compound & space group & system & method & remark & result & measured \\
\hline
WMoGe2Si2 & Amm2 & - & PET-MAD-S 1.6 (machine-learned potential) & without LO-TO splitting & highest optical phonon frequency at Γ 364 cm^-1 & - \\
YZr5N6 & C2/m & - & DFT-LDA & doubtful: it includes the strain energy of another functional's geometry & formation energy -2.2 eV per atom & - \\
BaBePH & P3m1 & (11-20) slab, 6.0 Å slab & rVV10+SOC & - & specific surface energy 0.7 J m-2 & - \\
Ca2Ir2GaSi & P4mm & point defect O_{i}×, 24-atom supercell & r2SCAN meta-GGA & - & average DOS within approximately ±0.4 eV of the Fermi level 0.370 states/eV per atom & - \\
Al3B3P4As2 & P3m1 & neutral B vacancy (next to 4 P), 48-atom cell & r2SCAN meta-GGA & doubtful & total spin moment per cell 0.997 μB & - \\
Ti5Ru4Zn & P4/mmm & (101) slab, 9.0 Å slab & DFT (PBEsol) & - & average DOS within approximately ±0.2 eV of the Fermi level 0.674 states/eV per atom & - \\
ZrSc2Ir6Co3 & C2/m & - & PET-OMat-S (machine-learned potential) & - & isotropic shear modulus μ (Hill approximation) 101.7 GPa; modulus of elasticity (Hill average) 264.7 GPa; max. Γ phonon freq. (computed cell) 285.6 cm^-1; energy relative to the composition-weighted average of ZrIr2Co and ScIr2Co in their P4/mmm forms 1.827 meV per atom; Voigt-Reuss-Hill Poisson ratio ν_VRH 0.301; polycrystalline longitudinal sound velocity 4.996 km s⁻¹ & - \\
MgYRh & P-62m & (10-10) surface, 6.3 Å film & TASK & - & average DOS within approximately ±0.2 eV of the Fermi level 0.307 states/eV per atom & - \\
CaGeSeO6 & P312 & (11-20) surface, 9.8 Å film & DFT (PBEsol) & - & E_vac − E_VBM 7.3 eV & - \\
Mg2RuH6 & Fm-3m & (111) slab, 15.2 Å slab & BLYP & - & conduction band minimum below the vacuum level 1.8 eV & - \\
Nb2CrFeRu2 & C2/m & - & SCAN+rVV10 & doubtful & net magnetization 0.2 μB/atom & - \\
Y2Al & Pnma & - & r2SCAN meta-GGA & - & lattice constant a 6.624 angstrom; lattice constant b 5.108 angstrom; c 9.481 angstrom; density 4.240 g cm⁻³; nearest-neighbor distance averaged over all atoms 3.096 angstrom; shortest interatomic distance d_min 3.065 angstrom & a = 6.642, b = 5.084, c = 9.469 Å (on the paper's own axes), density 4.344 g/cm³ (X-ray density) \\
Ca3Ag2F8 & P2/m & - & HSE06 hybrid DFT & - & formation energy -3.1 eV per atom & - \\
Ca2ZnNAs & P21/m & (010) surface, 5.7 Å film & N12 & - & conduction band minimum below the vacuum level 2.6 eV & - \\
W2MoVO8 & Cmmm & (010) surface, 3.4 Å film & WC & - & WF 4.8 eV & - \\
lutetium oxybromide & R-3m & - & r²SCAN+D4 & - & atomic volume 20 A^3/atom & LuOBr (P4/nmm): volume 19.73 Å³/atom (293 K, diffraction) \\
Pt8Ag & I4/mmm & (100) slab, 10.1 Å slab & DFT (PBEsol) & - & average DOS within approximately ±0.2 eV of the Fermi level 1.203 states/eV per atom & - \\
SrCaNi4Sn2 & P-6m2 & neutral Ca vacancy, 32-atom cell & HSE06 hybrid DFT & - & average DOS within approximately ±0.4 eV of the Fermi level 0.487 states/eV per atom & - \\
HfZrCN & I-4m2 & (100) slab, 9.2 Å slab & HSE06 hybrid DFT & - & average DOS within approximately ±0.2 eV of the Fermi level 0.132 states/eV per atom & - \\
MoCo2 & Cmcm & (001) slab, 4.1 Å slab & HSE06 hybrid DFT & doubtful & WF 4.7 eV & - \\
HfCu4Zn & F-43m & point defect Hf_{Cu}×, 24-atom supercell & r2SCAN meta-GGA & - & average DOS within approximately ±0.4 eV of the Fermi level 0.415 states/eV per atom & - \\
Zr5Sn3 & P63/mcm & point defect Sb_{Sn}, site fraction 1/12 & r2SCAN meta-GGA & - & lattice constant a 8.516 angstrom; c 5.800 angstrom; mean dopant–neighbour distance over the 11 closest atoms 3.098 angstrom; ΔV/V (per-atom volumes) -0.118 % & - \\
germanium disulfide & I-42d & point defect Rh_{Ge}, site fraction 1/10 & r²SCAN0 & - & theoretical ε(lowest unoccupied) − ε(highest occupied) 1.327 eV; total spin moment per cell 1 μB; largest atomic spin magnetic moment 0.532 μB & - \\
CaPtAuAl2 & P4/nmm & - & DFT (PBEsol) & - & atomic volume 19 A^3/atom & - \\